Computed values

Task: estimate the r2SCAN meta-GGA result for SmRuGe in P4/nmm.
Answer: volume 20.6 Å³ per atom
Measurements on SmRuGe (Pnma) find a volume of 19.11 Å³/atom (diffraction).

Q: What does HSE06 hybrid DFT give for Sc2WO6 in P42/mnm?
A: The volume is 11.7 Å³ per atom.

Q: What does r2SCAN meta-GGA give for Ca3Ta4O12 in Im-3m?
A: The volume is 13.1 Å³ per atom.

Task: estimate the r2SCAN+rVV10 result for RhTh3Te2 in P4/mmm.
Answer: volume 26.4 Å³ per atom

Q: What does r2SCAN+U give for Cu11Mn13O32 in C2/m?
A: The volume is 10.3 Å³ per atom.

Q: What does r2SCAN meta-GGA give for BaMgZn2 in Pnma?
A: The volume is 26.9 Å³ per atom.

Q: What does r2SCANh give for orthorhombic HoAlO3?
A: The volume is 10.0 Å³ per atom.
Experiment gives it a volume of 10.17 Å³/atom (diffraction).

Q: What does HSE06 hybrid DFT give for PrCO in C2/m?
A: The volume is 16.6 Å³ per atom.

Q: What does r2SCAN meta-GGA give for La2In3Ge3 in Cm (treated as non-magnetic)?
A: The volume is 25.8 Å³ per atom.

Task: estimate the r2SCANh result for perovskite CaHfO3.
Answer: volume 12.7 Å³ per atom

Q: What does r2SCAN+rVV10 give for Sc3InO in Pm-3m?
A: The volume is 17.3 Å³ per atom.

Q: What does r2SCAN meta-GGA give for TiTaRu2 in Fm-3m?
A: The volume is 15.1 Å³ per atom.

Q: What does r2SCAN meta-GGA give for Li2ZrTeO6 in R3?
A: The volume is 10.7 Å³ per atom.
In experiments on it, the volume is 10.70 Å³/atom (diffraction).

Task: estimate the r2SCAN+rVV10 result for Bi2TeS2 in R3m.
Answer: volume 28.9 Å³ per atom

Q: What does GGA-PBEsol give for BaOsSi in P4/nmm?
A: The volume is 25.7 Å³ per atom.

Task: estimate the OFR2 result for CoBe4 in I4/m.
Answer: volume 8.1 Å³ per atom

Q: What does r2SCAN+rVV10 give for KYCu2P2 in P-3m1?
A: The volume is 19.8 Å³ per atom.

Task: estimate the r2SCAN meta-GGA result for ZnBe2Te3 in Imm2.
Answer: volume 24.5 Å³ per atom

Q: What does r2SCAN meta-GGA give for Sr3Al8 in Immm?
A: The volume is 24.9 Å³ per atom.

Task: estimate the r2SCAN meta-GGA result for Si3As2O9 in P63/m.
Answer: volume 13.6 Å³ per atom

Task: estimate the r2SCAN meta-GGA result for Mg2TeO5 in C2/c.
Answer: volume 11.1 Å³ per atom

Task: estimate the HSE06 hybrid DFT result for Lu2(CN2)3 in R32.
Answer: volume 15.4 Å³ per atom
In the lab, Lu2(CN2)3 (R32) shows a volume of 15.16 Å³/atom (293 K, diffraction).

Task: estimate the HSE06 hybrid DFT result for Li2MgCl4 in Imma.
Answer: volume 20.3 Å³ per atom

Task: estimate the r2SCAN meta-GGA result for YWN2 in P-1.
Answer: volume 11.8 Å³ per atom